Simulation summary

1. arsenopyrite-type rhodium diphosphide (P21/c, monoclinic), temp. 600 K: DFT-r2SCAN κ_lat 20 W/(m K), kL (no isotope scattering) 20 W/(m K), lattice contribution to the thermal conductivity with 100 nm grains 11 W/(m K), phononic thermal diffusivity 7.5 mm²/s, constant-volume heat capacity 2.61 MJ/(m³ K), heat-capacity-weighted phonon–phonon linewidth in per cent of frequency 0.61
2. TiBaN2 (P4/nmm, tetragonal), temp. 300 K: DFT-r2SCAN κ_lat 9.4 W/(m K), kL (no isotope scattering) 9.4 W/(m K), lattice contribution to the thermal conductivity with 100 nm grains 6.0 W/(m K), phononic thermal diffusivity 4.5 mm²/s, constant-volume heat capacity 2.06 MJ/(m³ K), heat-capacity-weighted phonon–phonon linewidth in per cent of frequency 1.7
3. Ag2BeSnSe4 (I-4), at 300 K: r²SCAN+rVV10 κ_lat 0.70 W/(m K), kL (no isotope scattering) 0.71 W/(m K), lattice contribution to the thermal conductivity with 100 nm grains 0.59 W/(m K), phononic thermal diffusivity 0.44 mm²/s, constant-volume heat capacity 1.59 MJ/(m³ K), heat-capacity-weighted phonon–phonon linewidth in per cent of frequency 4.6
4. FeAl2 (Fddd), at 600 K: DFT-r2SCAN κL along a 7.3 W/(m K), lattice thermal conductivity along the b axis 7.0 W/(m K), phonon thermal conductivity parallel to c 7.9 W/(m K)
5. InNa5S4 (P21/m, monoclinic), temp. 300 K: DFT-r2SCAN κ_lat 0.91 W/(m K), kL (no isotope scattering) 0.91 W/(m K), lattice contribution to the thermal conductivity with 100 nm grains 0.83 W/(m K), phononic thermal diffusivity 0.55 mm²/s, constant-volume heat capacity 1.67 MJ/(m³ K), heat-capacity-weighted phonon–phonon linewidth in per cent of frequency 6.4
6. GeSi7O16 (P3121, trigonal), temp. 300 K: DFT-r2SCAN κL along a 2.8 W/(m K), lattice thermal conductivity along the b axis 2.8 W/(m K), phonon thermal conductivity parallel to c 5.2 W/(m K)
7. InBa4SbO8 (Cmmm, orthorhombic), temp. 300 K: DFT-r2SCAN κL along a 3.7 W/(m K), lattice thermal conductivity along the b axis 3.1 W/(m K), phonon thermal conductivity parallel to c 3.6 W/(m K)
8. Ba4Ga2Te2S5 (P4/mbm), at 300 K: r²SCAN+rVV10 κL along a 1.8 W/(m K), lattice thermal conductivity along the b axis 1.8 W/(m K), phonon thermal conductivity parallel to c 2.2 W/(m K)
9. KCuPO4 (potassium copper phosphate) (Cmce, orthorhombic), temp. 600 K: DFT-r2SCAN κL along a 1.8 W/(m K), lattice thermal conductivity along the b axis 0.95 W/(m K), phonon thermal conductivity parallel to c 0.88 W/(m K)
10. CrScMgS4 (Imma, orthorhombic), temp. 300 K: DFT-r2SCAN κ_lat 13 W/(m K), kL (no isotope scattering) 14 W/(m K), lattice contribution to the thermal conductivity with 100 nm grains 6.0 W/(m K), phononic thermal diffusivity 7.4 mm²/s, constant-volume heat capacity 1.81 MJ/(m³ K), heat-capacity-weighted phonon–phonon linewidth in per cent of frequency 0.83
11. CoAsO4 (I41md, tetragonal), temp. 300 K: r²SCAN+U κ_lat 38 W/(m K), kL (no isotope scattering) 38 W/(m K), lattice contribution to the thermal conductivity with 100 nm grains 20 W/(m K), phononic thermal diffusivity 12 mm²/s, constant-volume heat capacity 3.05 MJ/(m³ K), heat-capacity-weighted phonon–phonon linewidth in per cent of frequency 0.60
12. thortveitite-type yttrium disilicate, temp. 300 K: DFT-r2SCAN κL along a 11 W/(m K), lattice thermal conductivity along the b axis 6.4 W/(m K), phonon thermal conductivity parallel to c 8.3 W/(m K) [expt.: thermal conductivity 5.4 W/(m K) (295 K), thermal conductivity 6.3 W/(m K) (polycrystal, 295 K, steady-state thermoreflectance)]
13. Mg5Te4S (P3m1, trigonal), temp. 300 K: r²SCAN+rVV10 κL along a 6.8 W/(m K), lattice thermal conductivity along the b axis 6.8 W/(m K), phonon thermal conductivity parallel to c 3.7 W/(m K)
14. TiPdNi2O6 (R3, rhombohedral), temp. 600 K: r²SCAN+U κL along a 6.7 W/(m K), lattice thermal conductivity along the b axis 6.7 W/(m K), phonon thermal conductivity parallel to c 6.7 W/(m K)
15. PdP2O6 (Pmna, orthorhombic), temp. 600 K: DFT-r2SCAN κ_lat 6.7 W/(m K), kL (no isotope scattering) 6.8 W/(m K), lattice contribution to the thermal conductivity with 100 nm grains 5.2 W/(m K), phononic thermal diffusivity 2.6 mm²/s, constant-volume heat capacity 2.58 MJ/(m³ K), heat-capacity-weighted phonon–phonon linewidth in per cent of frequency 2.5
16. SnCrSbO6 (P42nm, tetragonal), temp. 300 K: r²SCAN+U κL along a 32 W/(m K), lattice thermal conductivity along the b axis 32 W/(m K), phonon thermal conductivity parallel to c 39 W/(m K)